DFT (r2SCAN) predicts that FeSi-type RuGe has a lattice constant a of 4.854 Å. Measurements on it find a = 4.846 Å (FeSi type, x-ray diffraction).

r2SCAN+rVV10 gives orthorhombic silver tungstate (Ag2WO4) in Pnn2, No. 34 (remark: without LO-TO splitting) a highest zone-center phonon of 890 cm⁻¹. In the lab, Ag2WO4 (Fd-3m) shows a highest zone-centre phonon of 912 cm⁻¹ (powder, micro-Raman).

DFT (PBE) gives orthorhombic lithium gallate (LiGaO2) in Pna2_1, No. 33 a volume of 11.2 Å³ per atom. As measured, it has a volume of 10.75 Å³/atom (diffraction).

DFT (PBEsol) predicts that sulvanite Cu3VS4 in P-43m has a lattice constant a of 5.322 Å. In the lab, it shows a = 5.38 Å (H2_4, diffraction).

optB86b-vdW gives cubic barium hexaboride (BaB6) in Pm-3m, No. 221 a formation energy of -0.47 eV per atom. Measurements on it find a formation enthalpy of -79.6 kcal/mol (298 K).

DFT-LDA gives w-indium nitride a volume of 15.1 Å³ per atom. Experimentally, it has a volume of 15.39 Å³/atom (diffraction).

r2SCAN0 predicts that rock-salt rubidium iodide has a highest phonon at Γ with LO-TO splitting of 102 cm⁻¹ and a LO phonon at Γ of 102 cm⁻¹. In the lab, it shows a zone-centre LO phonon of 103 cm⁻¹ (infrared reflectivity oscillator fit).

optB86b-vdW, Reuss's bound, as under hydrostatic pressure gives R-phase bismuth ferrite a bulk modulus of 109 GPa. In the lab, BiFeO3 (R3c) shows a bulk modulus of 100 GPa (powder, synchrotron XRD in a diamond anvil cell at room temperature).

rev-vdW-DF2 gives TeCl4 in C2/c a lattice constant a of 16.826 Å, a lattice constant b of 10.482 Å, a lattice constant c of 15.020 Å and a cell angle β of 116.75 degrees.

B3LYP predicts that orthorhombic yttrium orthoferrite in Pnma, No. 62 (remark: the highest of several in any direction) has a LO phonon at Γ of 641 cm⁻¹.

OFR2 gives chalcopyrite-type zinc silicon phosphide a formation energy of -0.35 eV per atom. As measured, ZnSiP2 (I-42d) has a formation enthalpy of -123.9 kJ/mol.

r2SCAN-L predicts that beta-K3AlF6 in I4/m has a volume of 15.0 Å³ per atom.

DFT (PBE) gives orthorhombic cobalt monophosphide an isotropic shear modulus of 110 GPa, an isotropic Young's modulus of 278 GPa, an isotropic Poisson's ratio of 0.264, an elastic constant C11 of 352 GPa, an elastic constant C12 of 137 GPa and an elastic constant C13 of 118 GPa.

hybrid DFT (HSE06) predicts that cubic Laves phase LaAl2 in Fd-3m has a lattice constant a of 8.134 Å. Measurements on it find a = 8.145 Å (C15 Cu2Mg type).

DFT (r2SCAN) gives triclinic Rb2In2(Te4O10)(TeO3)2 in P-1, No. 2 a lattice constant a of 5.791 Å, a lattice constant b of 7.651 Å, a lattice constant c of 11.206 Å, a cell angle α of 79.32 degrees, a cell angle β of 89.45 degrees and a cell angle γ of 71.09 degrees.

B3LYP gives BaNd2CuO5 in P4/mbm (remark: 4f levels left out) a computed least direct gap of 4.27 eV.

DFT (r2SCAN) predicts that rhombohedral scandium chloride (ScCl3) in R-3, No. 148 has a formation energy of -2.44 eV per atom. Experimentally, it has a formation enthalpy of -215 kcal/mol (BiI3 type, 298 K).

r2SCAN+rVV10 predicts that Co4Nb2O9 in P-3c1 has a formation energy of -1.99 eV per atom.

r2SCANh predicts that K2Mn(SO4)2·2H2O in P-1 (on the r2SCAN+U structure) has a computed band gap of 5.37 eV.

hybrid DFT (HSE06) predicts that Ruddlesden-Popper Sr2TiO4 in I4/mmm has a computed least direct gap of 3.76 eV.

PET-MAD (a learned potential that was trained on r2SCAN), at its own relaxed structure and not DFT's predicts that luberoite (Pt5Se4) has a volume of 18.9 Å³ per atom. Experiment gives it a volume of 18.35 Å³/atom (diffraction).

DFT (r2SCAN) gives L12 LuPt3 in Pm-3m, No. 221 a volume of 16.7 Å³ per atom. In experiments on it, the volume is 16.33 Å³/atom (diffraction).

DFT (PBEsol) predicts that perovskite potassium zinc fluoride in Pm-3m, No. 221 (with r2SCAN cell and atomic positions) (remark: on the structure from r²SCAN) has an electronic permittivity of 2.43. Experiment gives it an electronic permittivity of 2.17 (single crystal, infrared reflectivity at room temperature).

DFT-LDA gives body-centered tetragonal niobium dioxide in I4_1/a, No. 88 an electronic permittivity of 15.6. In the lab, NbO2 (I41/a) shows an electronic permittivity of 7.4 (low-temperature tetragonal, along c, 298 K, IR reflectance oscillator fit).